MACE-MPA-0 (machine-learned potential) gives Li4Se3S (P3m1, No. 156) a lowest zone-center optical phonon frequency (negative if imaginary) of 32.63 1/cm.
r2SCAN meta-GGA gives LiHfIrSi (F-43m, No. 216) a mean atomic volume of 14.5 Å³ per atom.
v2-sregTM predicts that c-BN (under uniaxial strain of +2.4% in the [001] direction) has a calculated minimum vertical band gap of 8.948 eV. As measured, BN (hexagonal (layered), P63/mmc) has a smallest direct gap of 6.42 eV (film, 300 K, photocurrent excitation spectroscopy).
HSE12s predicts that Sc2TiN3 (Immm, No. 71) (using the Sc2ZrN3 cell parameters) has a calculated band gap of 0.00 eV.
revTPSS gives Cd4SnS4Te (R3m, No. 160) (remark: doubtful: it includes the strain energy of another functional's geometry) an enthalpy of formation of -0.45 eV/atom.
r2SCAN meta-GGA predicts that ZnSiPSb (I212121) has an electron effective mass of 0.19 m_e.
rVV10 predicts that WVS2Se2 (P-6m2, No. 187) has a mean atomic volume of 19.7 Å³ per atom.
evGW0@PBEsol predicts that RbNaZn2P2 (P-3m1, No. 164) has a calculated band gap of 1.60 eV.